Calculated properties

| Crystal | Symmetry | Case | Method | Remark | Result | measured |
|---|---|---|---|---|---|---|
| Sc$_2$Al$_2$GeO$_8$ | C2/m | - | MACE-MPA-0+D3(BJ) (machine-learned potential) | - | formation energy -3.03 eV/atom | - |
| BaCaF$_2$ | R$\bar{3}$m | [11$\bar{2}$0] axis strained uniaxially by -0.8% | r2SCAN | - | volume 26.2 Å³/atom | - |
| ZnO (zinc monoxide) | - | - | HSE06 | - | calculated smallest direct gap 2.342 eV | band gap 3.2 eV (300 K) |
| SnCdTe$_2$ | P3m1 | under biaxial strain of +1.5% in the (0001) plane | LDA | - | energy relative to the unstrained cell 2.528 meV/atom; mean in-plane stress, positive in tension 0.800 GPa | - |
| CaPdAlSi2 | I-4m2 | - | r2SCAN | - | resistivity from phonons at 300 K (in the basal plane) 13.24 μΩ cm; resistivity from phonons at 300 K (along c) 16.99 μΩ cm; electron-phonon coupling constant λ 0.275; electrons' mean free path at 300 K 14.91 nm | - |
| MgAgInAl | Cm | - | r2SCAN | - | formation energy -0.05 eV/atom | - |
| MgAl2Se4 | I-42m | - | GW (G₀W₀@r2SCAN) | - | calculated band gap 3.76 eV | - |
| NaSr$_2$TlCl$_6$ | R3 | - | LDA | doubtful: it includes the strain energy of another functional's geometry | formation energy -2.16 eV/atom | - |
| Cd3Be3S2Se4 | P3m1 | - | vdW-DF3-opt1 | - | volume 21.1 Å³/atom | - |
| HfZrZn$_2$ | Fm$\bar{3}$m | - | r2SCAN | - | phonon-limited resistivity at 300 K 24.6 μΩ cm | - |
| MgCd$_3$HgTe$_5$ | R3m | - | r2SCAN | without LO-TO splitting | highest zone-center phonon frequency 261 cm-1 | - |
| Hf$_2$ZrAlC$_4$ | Pmmm | - | r2SCAN | - | calculated band gap 0.00 eV | - |
| ZrRuFeSi | Imm2 | - | HISS | - | volume 13.7 Å³/atom | - |
| Nb2AgC | R-3m | - | r2SCAN | - | formation energy -0.30 eV/atom | - |
| RbSe | Immm | fixed KSe cell | PBEsol | - | calculated smallest direct gap 1.372 eV | - |
| Pb$_2$LaS$_3$ | P$\bar{3}$m1 | - | r2SCAN | - | density 6.519 g/cm³; mean distance to the nearest neighbour 2.947 Å; lattice constant a 4.404 Å; lattice constant c 9.851 Å; mean distance from the Pb site to its 6 nearest neighbours 3.077 Å | - |
| AgLu$_2$AsSe$_2$ | I$\bar{4}$m2 | - | PBEsol | - | hole mass (harmonic mean over directions) 0.749 m_e; shear modulus (Hill average) 6.42 GPa; Young's modulus (Hill average) 18.50 GPa; elastic constant C11 71.98 GPa; elastic constant C12 48.69 GPa | - |
| ilmenite magnesium titanium trioxide | - | ε = -4.5% along [0001], all other strain components zero | PBEsol | - | energy relative to the unstrained cell 18.91 meV/atom; uniaxial stress, positive in tension -13.03 GPa | - |
| Hf$_3$SnO$_8$ | I$\bar{4}$2m | (001) in-plane biaxial strain of +3.6%, no out-of-plane cell relaxation | r2SCAN | - | lowest optical phonon at the zone centre (negative if imaginary) 29.39 cm⁻¹; mean electronic relative permittivity 4.755; long-wavelength refractive index (mean over directions) 2.180; birefringence (extraordinary less ordinary index) -0.141 | - |
| stannite Cu$_2$CdSnTe$_4$ | - | [100] axis strained uniaxially by +0.75% | PBEsol | without LO-TO splitting | highest zone-center phonon frequency 184 cm-1 | unstrained Cu2CdSnTe4 (I-42m): highest zone-centre phonon 196 cm⁻¹ (powder, Raman) |
| Lu$_6$TaO$_{12}$ | R$\bar{3}$ | - | optB88-vdW | - | calculated band gap 0.00 eV | - |
| MgZn$_4$O$_5$ | R3m | - | PBEsol | doubtful | static dielectric constant 9.3 | - |
| Na$_3$ZnF$_6$ | R3 | - | PBEsol | - | shear modulus (Hill average) 17.73 GPa; Young's modulus (Hill average) 47.03 GPa; elastic constant C11 76.86 GPa; elastic constant C12 41.23 GPa; elastic constant C13 32.34 GPa; elastic constant C33 52.07 GPa | - |
| Cr$_8$AlIn | P$\bar{1}$ | - | MACE-MPA-0 (machine-learned potential) | not the ground state | shear modulus (Hill average) 88.28 GPa; Young's modulus (Hill average) 223.7 GPa; highest zone-centre vibration of the computed cell 297.3 cm⁻¹; energy of mixing from Cr4Al and Cr4In in the I4/m structure 17.91 meV/atom; Poisson's ratio (Hill average) 0.267; longitudinal speed of sound in a polycrystal 6.223 km/s | - |
| Cd$_2$AsP$_3$ | C2 | - | r2SCAN | - | formation energy -0.16 eV/atom | - |
| ZrSb$_2$ (zirconium diantimonide) | P4/nmm | - | PBEsol | - | density of states within about 0.2 eV of the Fermi level 0.406 states/eV per atom; Drude plasma energy (mean over directions) 4.110 eV; Drude plasma energy (in the basal plane) 4.779 eV; Drude plasma energy (along c) 2.235 eV; resistivity times mean free path, ρλ (mean over directions) 18.23 10⁻¹⁶ Ω m²; resistivity times mean free path, ρλ (in the basal plane) 13.74 10⁻¹⁶ Ω m² | - |
| TaNbGe | Fmmm | - | HSE06 | - | calculated band gap 0.00 eV | - |
| YTiGe | P4/nmm | on the lattice of YZrGe | PBEsol+DMFT | - | calculated band gap 0.00 eV | - |
| Pt$_4$Si$_3$Ge | Pm | [001] axis strained uniaxially by -1% | PET-MAD-S 1.6 (machine-learned potential) | - | volume 15.4 Å³/atom | - |
| TeO3 | R-3c | -3% biaxial strain in the (0001) plane | r2SCAN | doubtful: two programs disagree under PBEsol | volume 11.0 Å³/atom | unstrained TeO3 (R-3c): volume 11.35 Å³/atom (diffraction) |
| Sr$_2$ScO$_3$Cl | P4/nmm | [110] axis strained uniaxially by -3% | r2SCAN | - | mean transverse strain 0.812 % | - |
| Ca$_3$SiO | Imma | [010] axis strained uniaxially by -2.4% | PET-MAD-S 1.6 (machine-learned potential) | - | volume 20.4 Å³/atom | unstrained Ca3SiO (Pnma): volume 20.98 Å³/atom (diffraction) |